Calculated properties

Crystal; Symmetry; System; Method; Remark; Result; lab value
Cd4SeSTe2; P4/mmm; -; DFT-LDA; -; ΔE_f -0.3 eV atom⁻¹; -
R-phase BiFeO3; -; -; MS2; not the ground state; magnetization M 0.2 Bohr magnetons per atom; BiFeO3 (perovskite): saturation moment per atom = 0.01 μB (in a saturating field, 5 K, weak ferromagnetism of canted antiferromagnet, epitaxial film, SQUID magnetometry)
Cu2PbGeS4; I-4; +2.4% biaxial strain in the (001) plane; HSE; -; calculated direct gap E_g,dir 1.967 eV; unstrained Cu2PbGeS4 (P31): smallest direct gap = 1.78 eV (powder, diffuse reflectance)
ordered HgS0.5Se0.5; R-3m; -; MACE-MPA-0 (machine-learned potential); without LO-TO splitting; top zone-centre optical mode 174 cm⁻¹; -
WCoSi; Amm2; +1.6% [010] uniaxial strain, lateral dimensions fixed; rSCAN; -; calculated band gap 0.0 eV; -
Li2MnN2; P-3m1; -; GGA-PBEsol; without LO-TO splitting; top zone-centre optical mode 675 cm⁻¹; -
ordered Mo0.5W0.5S2; -; two-dimensional crystal; GGA-PBEsol; -; "average nearest-neighbour interatomic distance 2.393 angstrom; z_max − z_min of the atomic positions 3.124 angstrom; lattice constant a 3.144 angstrom; unit cell dimension b 5.446 angstrom; average W-site bond length (6 nearest neighbors) 2.395 angstrom"; -
ScGaN2; P3m1; +3.6% shear strain between [11-20] and [0001]; DFT-LDA; -; electron effective mass 0.27 m0; -
ZrTiGeSi3; C2; -; revPBE; doubtful: it includes the strain energy of another functional's geometry; ΔE_f -0.5 eV atom⁻¹; -
Mn3Pd; Pmm2; -; PET-OMat-S (machine-learned potential); -; ΔE_f 0.1 eV atom⁻¹; -
ordered Hf0.5Ti0.5Si; R-3m; -; GGA-PBEsol; -; ΔE_f -0.5 eV atom⁻¹; -
GaAl2Bi3; P3m1; -; GGA-PBE; doubtful; density of electronic states g(E) within roughly 0.2 eV on either side of the Fermi level 0.031 states/eV per atom; -